cubic CsPbCl3; r2SCAN meta-GGA; volume: 36.5 Å³/atom; vs observed: volume 35.22 Å³/atom (diffraction)
cubic Laves phase HoRh2; optB86b-vdW; volume: 17.3 Å³/atom; vs observed: volume 17.06 Å³/atom (diffraction)
cubic Na2S; PET-OMat, Reuss's bound at 300 K, on a structure that the potential relaxed and DFT didn't; bulk modulus: 23 GPa; vs observed: bulk modulus 49.4 GPa (antifluorite)
RbPb2Br5 (space group #140); HSE06+D3; calculated least direct gap: 3.92 eV; vs observed: optical gap 3.47 eV (polarized optical absorption edge)
orthorhombic LaInO3; r2SCANh; calculated band gap: 4.33 eV
zinc-blende BeS (space group F-43m); DFT-LDA; volume: 13.8 Å³/atom
rutile MnF2 (space group P42/mnm); SCAN; lattice constant a: 4.847 Å; lattice constant c: 3.290 Å; vs observed: a = 4.873, c = 3.31 Å (tetragonal, distorted rutile)
rock-salt MnO (space group Fm-3m); r2SCAN meta-GGA; lattice constant a: 4.415 Å; vs observed: a = 4.435 Å (face-centred cubic)
Ca4GdO(BO3)3 (space group #8); HSE06+D3 (remark: of the electrons alone, at long wavelengths); refractive index: 1.71; birefringence: 0.0345; vs observed: size of the birefringence 0.035 (single crystal, at 532 nm)
Na2SO3 (space group #147); DFT (PBE); calculated least direct gap: 5.10 eV
inverse spinel CoGa2O4 (space group #74); rev-vdW-DF2; spin moment of Co: 2.44 μB
PrScO3 (space group #62); RPBE; electronic permittivity: 4.89
A15 Nb3Pb; DFT-LDA; volume: 18.3 Å³/atom; vs observed: volume 18.30 Å³/atom (diffraction)
AgBiP2S6 (space group #2), cell and ions relaxed in r2SCAN+rVV10; LC-ωPBE; calculated band gap: 6.45 eV; vs observed: band gap 1.7 eV (powder, 295 K, diffuse reflectance)
NaVSi2O6 (space group C2/c); LAK; formation energy: -2.87 eV/atom
lacunar spinel GaV4Se8 (space group #216); DFT-LDA; net magnetic moment: 0.00 μB/atom; vs observed: GaV4Se8 (rhombohedral distorted lacunar spinel, R3m): saturation moment per atom 0.06538 μB (1.8 K, SQUID magnetometry)
CeCo3B2 (space group #191); vdW-DF3-opt2; net magnetic moment: 0.00 μB/atom
EuWO4 (space group #88); PBE0 (remark: of the electrons alone, at long wavelengths); refractive index: 1.92; birefringence: 0.0141
YAB (YAl3(BO3)4); DFT-LDA; formation energy: -3.19 eV/atom
Co3S4 (space group #227); HSE06 hybrid DFT; volume: 15.6 Å³/atom; vs observed: volume 14.91 Å³/atom (diffraction)
double perovskite Ca2InNbO6; DFT (PBEsol); lattice constant a: 5.490 Å; lattice constant b: 5.710 Å; lattice constant c: 9.629 Å; cell angle β: 124.96 degrees
GdAg2 (space group I4/mmm); LAK (remark: in its own antiferromagnetic order); net magnetic moment: 0.00 μB/atom
LiBaB9O15 (space group #167), r2SCAN-optimized structure; HISS; calculated band gap: 8.33 eV
LaOBr (space group P4/nmm); r2SCAN0; volume: 21.7 Å³/atom; vs observed: volume 21.07 Å³/atom (diffraction)
Sr5Nb4O15 (space group P-3c1); HSE06+D3; lattice constant a: 5.609 Å; lattice constant c: 22.671 Å; vs observed: a = 5.666, c = 22.968 Å (293 K, diffraction)
α-MoO3 (space group Pnma), on the r2SCAN+rVV10 structure; QSGW with the vertex; calculated least direct gap: 5.37 eV; vs observed: MoO3 (orthorhombic alpha-MoO3, Pnma): smallest direct gap 3.2 eV (nanostructure, diffuse reflectance spectroscopy)
Pb3Bi(PO4)3 (space group Cc); optB88-vdW; volume: 15.0 Å³/atom
Heusler Co2MnSi; rev-vdW-DF2; lattice constant a: 5.600 Å; vs observed: a = 5.646 Å (powder X-ray diffraction)
LuRh2 Laves phase; BEEF-vdW; net magnetic moment: 0.00 μB/atom
B2 YMg (space group Pm-3m); DFT-LDA; elastic constant C33: 58.0 GPa; elastic constant C44: 41.9 GPa; elastic constant C66: 41.9 GPa; vs observed: C44 39 GPa
Ba2B10O17 (space group #2); r2SCAN0; lattice constant a: 6.701 Å; lattice constant b: 9.882 Å; lattice constant c: 10.053 Å; cell angle α: 76.18 degrees; cell angle β: 82.78 degrees; cell angle γ: 72.90 degrees
cubic UN; revTPSS; spin moment of U: 1.05 μB; vs observed: ordered moment 0.75 μB (for U)